Compound	Space group	Case	Functional	Remark	Volume per atom [Å3/atom]	experimental value
TaW3O8	Pmmm	-2.25% biaxial strain in the (100) plane	DFT-PBE	-	11.2	-
chalcopyrite LiInTe2	I-42d	-	PET-OMat-S+D3(BJ) (machine-learned potential)	-	32.0	-
Ti<sub>2</sub>Co<sub>2</sub>NiSi<sub>4</sub>	P3m1, trigonal	-	DFT-PBEsol	-	13.7	-
Mg<sub>3</sub>Pb<sub>5</sub>S<sub>7</sub>Se	R3m, rhombohedral	+1.6% biaxial strain in the (0001) plane	DFT-PBEsol	-	23.2	-
Fe<sub>2</sub>PBi	P-6m2, hexagonal	at 5 GPa	DFT-PBE	doubtful	15.1	-
Nb<sub>2</sub>Ru<sub>4</sub>CuAl<sub>3</sub>	Amm2, orthorhombic	+1.6% biaxial strain in the (010) plane	DFT (r2SCAN)	-	14.6	-
LiCu<sub>5</sub>	P6/mmm, hexagonal	-	DFT-PBEsol	-	13.3	-
Y<sub>3</sub>Al<sub>4</sub>N<sub>7</sub>	C2/m, monoclinic	-	PET-OMat-S (machine-learned potential)	-	11.6	-
TaNb2V2N5	R3m	at 8 GPa	PET-OMAD-S (machine-learned potential)	-	9.5	-
monoclinic RhBi<sub>2</sub>	-	-1.5% biaxial strain in the (001) plane	DFT-PBEsol	-	23.8	unstrained RhBi2 (P21/c): volume = 24.14 Å³/atom (diffraction)
B2 CsI	-	-	SCAN	-	48.6	volume = 47.62 Å³/atom (diffraction)
chalcopyrite BeSiN<sub>2</sub>	-	-0.8% uniaxial strain along [001]	MACE-MPA-0 (machine-learned potential)	-	8.4	unstrained BeSiN2 (Pna21): volume = 8.36 Å³/atom (diffraction)
ordered Ge<sub>1.5</sub>Si<sub>1.5</sub>N<sub>4</sub>	P-6, hexagonal	+3.6% biaxial strain in the (0001) plane	PET-OMat-S (machine-learned potential)	-	12.3	-
NaVSe<sub>2</sub>	R-3m, rhombohedral	-	PET-OMat-S (machine-learned potential)	-	21.2	-
ordered Ga<sub>0.5</sub>In<sub>0.5</sub>N	P-62m, hexagonal	-	rev-vdW-DF2	-	17.5	-
TiGeSi	C2/c, monoclinic	-	WC	-	14.8	-
orthorhombic Ba<sub>2</sub>LaCu<sub>3</sub>O<sub>7</sub>	-	-	DFT (r2SCAN)	-	13.8	-
MgSnO<sub>2</sub>	Pm, monoclinic	-	DFT-PBE	-	16.1	-
NbRe<sub>2</sub>	P-3m1, trigonal	-	MACE-MPA-0 (machine-learned potential)	-	16.6	-
C<sub>2</sub>Si	P3m1, trigonal	-3.6% biaxial strain in the (0001) plane	non-SCC DFTB (tight binding)	-	8.6	-
Pb<sub>2</sub>ZrTiO<sub>6</sub>	P4/mmm, tetragonal	at 12 GPa	DFT (r2SCAN)	-	12.6	-
CdPb<sub>3</sub>SeTe<sub>3</sub>	P4/mmm, tetragonal	-	PET-OMat-S (machine-learned potential)	-	32.8	-
α-Fe	-	-	r2SCAN+rVV10	-	11.6	volume = 11.84 Å³/atom (diffraction)
InAlO<sub>3</sub>	P6<sub>3</sub>/mmc, hexagonal	-	MACE-MPA-0 (machine-learned potential)	-	11.2	-